Computed values

monoclinic GaAlO₃ in C2/m
functional: r²SCANh
calculated band-gap energy: 5.01 eV
experiment: GaAlO3 (alloy, R-3c): band gap 6.45 eV (film, XPS energy-loss onset)

NaLiTe in Pnma
functional: PBE0
calculated band-gap energy: 3.84 eV

LiGeSbSe₃ in P3m1
functional: HSE06 hybrid DFT
calculated band-gap energy: 0.96 eV

Sb₃AsS₆ in Pmn2₁
functional: DD-r²SCANH with spin-orbit coupling
calculated band-gap energy: 1.53 eV